DFT results

Task: estimate the HSE06+D3 result for Kr in Fm-3m (pressure: 4 GPa).
Answer: calculated lowest direct band-gap energy E_dir 9.022 eV and 50th-percentile optical transition energy 14.25 eV
When Kr (solid, Fm-3m) at ambient pressure is measured, the band gap is 11.7 eV.

Q: What does DFT-PBEsol give for Al3Ga2NP4 in R3m?
A: The calculated lowest direct band-gap energy E_dir is 0.289 eV.

Task: estimate the r2SCAN+rVV10 result for Ge2SeTe in P21/m ([100], [010] shear strain component = +1.12%).
Answer: calculated lowest direct band-gap energy E_dir 0.351 eV

Q: What does mTASK give for Sb3TeS2 in P-3m1?
A: The calculated lowest direct band-gap energy E_dir is 0.554 eV.

Task: estimate the GW (G₀W₀@HSE06) result for PtSeO4 in Cmcm (at 2.5 GPa).
Answer: calculated lowest direct band-gap energy E_dir 1.921 eV

Task: estimate the DFT-HSE06 result for AlGaAs2 in C2/m.
Answer: calculated lowest direct band-gap energy E_dir 1.112 eV

Task: estimate the GW (G₀W₀@HSE06) result for Ga2Te5 in I4/m (under uniaxial strain of +3% in the [100] direction).
Answer: calculated lowest direct band-gap energy E_dir 2.056 eV
When Ga2Te5 (I4/m) is measured, the smallest direct gap is 1.36 eV (film, optical absorption corrected for scattering).

Task: estimate the DFT-HSE06 result for Zn5Hg2S7 in I-4m2 ((001) in-plane biaxial strain of -1%).
Answer: calculated lowest direct band-gap energy E_dir 1.719 eV, orientationally averaged effective hole mass (harmonic average) 0.496 m0, strain energy per atom 1.034 meV atom⁻¹ and mean biaxial stress (tension positive) -0.780 GPa

Q: What does DFT-PBEsol give for Bi2TeO6 in Cmce ((100) in-plane biaxial strain of -2%)?
A: The calculated lowest direct band-gap energy E_dir is 1.385 eV.

Q: What does HSEsol give for Mg3Sc2O6 in R3m?
A: The calculated lowest direct band-gap energy E_dir is 4.523 eV and the orientationally averaged effective hole mass (harmonic average) is 1.316 m0.

Task: estimate the DD-RSH-CAM result for C3H6CrN2O6 in P21/m.
Answer: calculated lowest direct band-gap energy E_dir 4.961 eV

Task: estimate the B3LYP result for SiO2 in P1 (-1% uniaxial strain along [100]).
Answer: calculated lowest direct band-gap energy E_dir 7.829 eV
Experiment gives unstrained SiO2 (P42/mnm) an optical gap of 8.75 eV (single crystal, 290 K, optical absorption threshold).

Task: estimate the DFT-HSE06 result for BaAg2SnSe3Te in P1 (-3% biaxial strain in the (001) plane).
Answer: calculated lowest direct band-gap energy E_dir 1.140 eV, 50th-percentile optical transition energy 5.285 eV, strain energy per atom 8.065 meV atom⁻¹ and mean biaxial stress (tension positive) -1.426 GPa

Task: estimate the DFT-HSE06 result for SnS2 in Fd-3m.
Answer: calculated lowest direct band-gap energy E_dir 2.192 eV
As measured, SnS2 (CdI2 type, P-3m1) has a smallest direct gap of 2.88 eV (single crystal, forbidden direct transitions, optical absorption).

Q: What does DFT (LDA) give for C7H11NO5 in P-1?
A: The calculated lowest direct band-gap energy E_dir is 2.694 eV.

Task: estimate the DFT-HSE06 result for TiSn2Ge3Se12 in P1 (using the Sn2SiGe3Se12 cell parameters).
Answer: calculated lowest direct band-gap energy E_dir 1.859 eV

Task: estimate the HSE06+D3 result for HgI in I4/mmm ((001) in-plane biaxial strain of -3%).
Answer: calculated lowest direct band-gap energy E_dir 2.628 eV, strain energy per atom 4.204 meV atom⁻¹ and mean biaxial stress (tension positive) -0.711 GPa

Task: estimate the DFT (LDA) result for C18H4Cl4As4S4 in P-1 (remark: doubtful: the cells may differ in a second way, such as a distortion that only some of them made, so their differences needn't come from the stated change).
Answer: calculated lowest direct band-gap energy E_dir 0.781 eV

Task: estimate the SCAN0 result for SnCdAg2TeS2Se in Cm (under uniaxial strain of -1.2% in the [010] direction).
Answer: calculated lowest direct band-gap energy E_dir 1.537 eV

Task: estimate the vdW-DF-cx result for YGe3O6H3 in R3m.
Answer: calculated lowest direct band-gap energy E_dir 2.249 eV

Q: What does DFT-PBEsol give for PbHgSe2 in Pmc21?
A: The calculated lowest direct band-gap energy E_dir is 1.151 eV.

Q: What does GW (G₀W₀@r2SCAN) give for HgLi2GeS2Se2 in Fmm2 (using the Li2HgSiS2Se2 cell parameters)?
A: The calculated lowest direct band-gap energy E_dir is 2.622 eV.

Task: estimate the mTASK result for AgCd2InSe4 in Cm (on the lattice of AgCd2GaSe4).
Answer: calculated lowest direct band-gap energy E_dir 1.000 eV

Q: What does DFT-HSE06 give for Cd3HgSeTe3 in P3m1?
A: The calculated lowest direct band-gap energy E_dir is 0.774 eV and the orientationally averaged effective hole mass (harmonic average) is 0.179 m0.

Q: What does HSE06+D3 give for C6H18Cl4P2Si in P21/c (pressure: 0.5 GPa)?
A: The calculated lowest direct band-gap energy E_dir is 5.636 eV.

Task: estimate the GW (G₀W₀@r2SCAN) result for TaY3O7 in Cmcm.
Answer: calculated lowest direct band-gap energy E_dir 5.622 eV

Q: What does DSH give for C4H4O2 in P-1 (pressure: 4 GPa)?
A: The calculated lowest direct band-gap energy E_dir is 6.996 eV.

Task: estimate the r2SCAN+D4 result for COSe in R3m.
Answer: calculated lowest direct band-gap energy E_dir 4.425 eV

Q: What does DD-RSH-CAM give for AlLaB2O6 in R-3?
A: The calculated lowest direct band-gap energy E_dir is 9.116 eV.

Q: What does DFT-HSE06 give for TaTiYO6 in P42nm?
A: The calculated lowest direct band-gap energy E_dir is 3.819 eV.

Q: What does rVV10 give for C4H4N6S2 in C2/c (pressure: 8 GPa)?
A: The calculated lowest direct band-gap energy E_dir is 3.142 eV.

Q: What does DFT-HSE06 give for SiSe in C2/m (remark: doubtful)?
A: The calculated lowest direct band-gap energy E_dir is 1.083 eV.